DFT results

Q: What does r2SCAN+SOC give for the (010) surface of Zr2PtGe in P21/m (3.9 Å film)?
A: The calculated E_gap is 0.00 eV.

Q: What does DFT (r2SCAN) give for the (11-20) In4NP3 surface in #156 (8.0 Å film)?
A: The calculated E_gap is 1.17 eV.

Q: What does DFT (LDA) give for an atomically thin sheet of TiCl2 in #12 (1 layer)?
A: The calculated E_gap is 0.32 eV.

Q: What does hybrid DFT (HSE06) give for AgCu2Al2 in #127?
A: The calculated E_gap is 0.00 eV.

Q: What does hybrid DFT (HSE06) give for a film with its surfaces parallel to the (110) planes of Zr4NbPd3 (about 7 Å thick)?
A: The calculated E_gap is 0.00 eV.

Task: estimate the rVV10 result for ordered pyrite NaO2.
Answer: calculated E_gap 0.00 eV

Task: estimate the SG4 result for the (010) PtGeSb surface in #14 (12.9 Å film).
Answer: calculated E_gap 0.00 eV

Q: What does hybrid DFT (HSE06) give for Ta2TiNb12 in I4/m?
A: The calculated E_gap is 0.00 eV.

Task: estimate the hybrid DFT (HSE06) result for the (101) surface of Zr5Mo in P4/mmm (12.7 Å film).
Answer: calculated E_gap 0.00 eV

Task: estimate the DFT-PBEsol result for the (11-20) ZrTaCSn surface in #164 (8.2 Å film).
Answer: calculated E_gap 0.00 eV

Q: What does hybrid DFT (HSE06) give for a (100) film of HgTlCl (about 9 Å thick (on the ordered crystal's own axes), with F for the outermost Cl)?
A: The calculated E_gap is 1.50 eV.

Task: estimate the HLE16 result for Ga2Te5 in #36.
Answer: calculated E_gap 1.18 eV
In experiments on Ga2Te5 (I4/m), the smallest direct gap is 1.36 eV (film, optical absorption corrected for scattering).

Q: What does DFT-PBEsol give for the (001) surface of Fe2Pt4Pd3 in C2/m (15.4 Å film)?
A: The calculated E_gap is 0.00 eV.

Q: What does DFT (LDA) give for PbCGe2Si6 in Cm?
A: The calculated E_gap is 0.00 eV.

Task: estimate the HSE03 result for Cd6S4TeSe in #5.
Answer: calculated E_gap 0.20 eV

Q: What does hybrid DFT (HSE06) give for Hf4ZrC2N3 in #12?
A: The calculated E_gap is 0.00 eV.

Q: What does HSEsol+SOC give for the (100) surface of Ni3Cu2Ga in Cmmm (5.5 Å film)?
A: The calculated E_gap is 0.00 eV.

Task: estimate the HSE12 result for the (100) Li2HgSiSe4 surface in #121 (8.6 Å film).
Answer: calculated E_gap 1.68 eV

Task: estimate the DFT (LDA) result for the (100) surface of Ti5ZnGa2 in I4/mmm (7.9 Å film).
Answer: calculated E_gap 0.00 eV

Q: What does rev-vdW-DF2 give for a sheet of BiSbSTe2 in Cm (2 layers)?
A: The calculated E_gap is 0.38 eV.

Task: estimate the hybrid DFT (HSE06) result for SrNbO3 in I4/mcm.
Answer: calculated E_gap 0.00 eV

Task: estimate the r2SCAN+SOC result for the (100) surface of Pd4AuIn in C2/m (4.2 Å film).
Answer: calculated E_gap 0.00 eV

Task: estimate the hybrid DFT (HSE06) result for the (100) TiSiNbGe3 surface in #5 (6.4 Å film).
Answer: calculated E_gap 0.00 eV

Task: estimate the hybrid DFT (HSE06) result for the (11-20) surface of ZnSe in R3m (6.0 Å film).
Answer: calculated E_gap 3.16 eV
In experiments on bulk ZnSe (F-43m), the band gap is 2.58 eV (298 K).

Q: What does MS-B86bl give for ZrSnS2Se2 in #31?
A: The calculated E_gap is 0.00 eV.

Task: estimate the HISS result for the (100) TaNb2Ru5 surface in #55 (8.1 Å film).
Answer: calculated E_gap 0.00 eV

Task: estimate the DFT-PBEsol result for ErNi2Ge2 in I4/mmm.
Answer: calculated E_gap 0.00 eV

Q: What does DFT-PBEsol give for a film with its surfaces parallel to the (110) planes of Mg4ZnGa (about 12 Å thick, with In for the outermost Ga)?
A: The calculated E_gap is 0.00 eV.

Task: estimate the HISS result for the (110) MgHN surface in #40 (5.3 Å film).
Answer: calculated E_gap 3.50 eV

Task: estimate the MS-B86bl result for the (110) Pd4AuZn5 surface in #123 (8.1 Å film).
Answer: calculated E_gap 0.00 eV

Task: estimate the DFT (r2SCAN) result for BaPtZn in #194.
Answer: calculated E_gap 0.00 eV

Task: estimate the evGW0@r2SCAN result for half-Heusler LiMgAs.
Answer: calculated E_gap 2.16 eV